Computed values

| formula | space group | system | functional | computed smallest direct gap [eV] | energy relative to the unstrained cell [meV/atom] | uniaxial stress, positive in tension [GPa] | observed |
|---|---|---|---|---|---|---|---|
| M-YTaO4 | C2/c, monoclinic | +3% uniaxial strain along [100], other dimensions held | PBE0 | 6.713 | 9.270 | 7.597 | unstrained YTaO4 (C2/c): band gap = 5.0 eV (transmittance) |